trigonal IrCu2 intermetallic (P-3m1) | GGA-PBEsol | Debye temperature from elastic constants 377.2 K
monoclinic SrCaSn2Te3S (Pm) | GGA-PBEsol | electron effective mass 0.22 m0
Sn2O3 (C2/m), +1% biaxial strain in the (001) plane | rVV10 | E_strained − E_unstrained 1.114 meV/atom | mean in-plane stress σ∥ (positive = tensile) 1.108 GPa
rhombohedral Ti2Si5C7 (R3m) | GGA-PBEsol | calculated band-gap energy 1.1 eV
trigonal barium hafnium zirconium oxide (Ba3HfZr2O9) (P-3m1) | MACE-MPA-0 (machine-learned potential) | C44 95.87 GPa | Voigt-Reuss-Hill Poisson ratio ν_VRH 0.256 | speed of sound (longitudinal, polycrystalline) 6.382 km s⁻¹ | S-wave velocity of the polycrystalline material 3.656 km s⁻¹ | Debye temperature from elastic constants 487.8 K
hexagonal LaRh2Zn3 intermetallic (P6/mmm), uniaxial [1-100] strain of +2% | PET-MAD-S 1.6 (machine-learned potential) | E_strained − E_unstrained 1.219 meV/atom | σ (uniaxial, tension positive) 1.137 GPa
tetragonal CsRbCa2AsSb (P4mm) | PET-OMAD-S (machine-learned potential) | incompressibility 19 GPa
trigonal calcium niobium tin oxide (Ca3NbSn2O9) (P-3m1) | vdW-DF-cx | DOS near EF (about ±0.4 eV) 0.381 states/eV per atom
cubic VFeCoZn intermetallic (F-43m) | GGA-PBEsol | C44 131.5 GPa | Voigt-Reuss-Hill Poisson ratio ν_VRH 0.299 | speed of sound (longitudinal, polycrystalline) 6.650 km s⁻¹ | S-wave velocity of the polycrystalline material 3.559 km s⁻¹ | Debye temperature from elastic constants 529.8 K
TaTiAu8 (Cmmm) | HSE | average volume per atom 17 Å3/atom
rhombohedral CaB2HfO6 (R-3c) | GGA-PBEsol | average volume per atom 11 Å3/atom
elpasolite Cs2KGaF6, in the unit cell of Rb2KGaF6 | DD-r²SCANH | calculated band-gap energy 12.0 eV
rhombohedral vanadium molybdenum nitride (V2MoN3) (R32), in the unit cell of Ta2MoN3 | r²SCAN | DOS near EF (about ±0.2 eV) 0.513 states/eV per atom
tetragonal Ca4P2O (I4/mmm) | HSEsol | calculated band-gap energy 2.0 eV
Rb4ClBr3 (Pm-3m), -2.4% uniaxial strain along [110] | DD-RSH-CAM | calculated band-gap energy 7.9 eV
orthorhombic Al4S4TeSe (Imm2) | r²SCAN | unit cell dimension a 6.891 Å | unit-cell edge length b 7.090 Å | cell parameter along the c axis 10.30 Å | crystal density 2.921 g/cm^3 | nearest-neighbor distance averaged over all atoms 2.312 Å
tetragonal LaRu2SiAs (I4mm), at 4 GPa | PET-MAD-S 1.6 (machine-learned potential) | average volume per atom 18 Å3/atom
C6N4 (P21/c), at 0.5 GPa | HSE06+D3(BJ) | frequency of the lowest Γ-point optical mode (negative values denote imaginary frequencies) 38.07 cm⁻¹
Al6WO12 (R-3) | DD-RSH-CAM | calculated band-gap energy 6.0 eV
InAlB2As4 (Pmm2) | r²SCANh | calculated band-gap energy 0.8 eV
orthorhombic Sr2CdBi2 intermetallic (Cmc21) | GGA-PBEsol | incompressibility 29 GPa
orthorhombic yttrium nickel phosphide (Y2NiP) (Amm2) | r²SCAN | DOS near EF (about ±0.2 eV) 0.689 states/eV per atom | mean Fermi velocity ⟨vF⟩ 2.630 10⁵ m/s | free-carrier plasma energy averaged over all directions 2.855 eV | orientation-averaged ρλ product 21.31 10⁻¹⁶ Ω m²
orthorhombic Nb2PtAl3 intermetallic (Cmmm), under biaxial strain of -1% in the (001) plane | PET-OMAD-S (machine-learned potential) | E_strained − E_unstrained 2.067 meV/atom | mean in-plane stress σ∥ (positive = tensile) -2.148 GPa
cubic Zr3Ga intermetallic (Pm-3n) | MACE-MPA-0 (machine-learned potential) (remark: without LO-TO splitting) | highest-frequency Γ mode without LO–TO splitting 137 cm⁻¹
ZrAuIn (F-43m), on the lattice of TiAuIn | GW (G₀W₀@r²SCAN) | calculated direct band gap 1.030 eV
rhombohedral BaPt3 intermetallic (R-3m), uniaxial [11-20] strain of -3% | MACE-MPA-0 (machine-learned potential) | average volume per atom 25 Å3/atom
AgAlO2 (Pna21) | r²SCAN (remark: without LO-TO splitting) | highest-frequency Γ mode without LO–TO splitting 871 cm⁻¹; vs experimental value: AgAlO2 (3-layer polytype, R-3m): highest zone-centre phonon = 711 cm⁻¹ (powder, Raman)
tetragonal francium silver mercury sulfide (FrAgHgS2) (I-4m2) | TPSS | E_f -0.4 eV per atom
ScInN2 (R-3m), at 3 GPa | revTPSS | average volume per atom 12 Å3/atom
tetragonal aluminum phosphide (AlP) (P42/mnm), under biaxial strain of +1.5% in the (100) plane | PET-OMat-S+D3(BJ) (machine-learned potential) | E_strained − E_unstrained 0.679 meV/atom | mean in-plane stress σ∥ (positive = tensile) 1.489 GPa
orthorhombic cesium gold chloride (Cs2AuCl) (Cmcm), under biaxial strain of -1.2% in the (001) plane | r²SCAN | calculated band-gap energy 1.0 eV
rock salt LiF | PET-OMat-S (machine-learned potential) | average volume per atom 8 Å3/atom; vs experimental value: volume = 8.17 Å³/atom (diffraction)